DFT results

Within GGA-PBE, rutile TiO2 (P42/mnm) (+1.2% uniaxial strain along [001]) is found to have a lattice constant a of 4.627 Å, a lattice constant c of 3.003 Å, a density of 4.124 g/cm³, a mean distance to the nearest neighbour of 1.970 Å, a shortest distance from O to its first shell of neighbours of 1.970 Å and a longest distance from O to its first shell of neighbours of 1.997 Å. When unstrained TiO2 (rutile, P42/mnm) is measured, a = 4.594, c = 2.959 Å and the density is 4.245 g/cm³.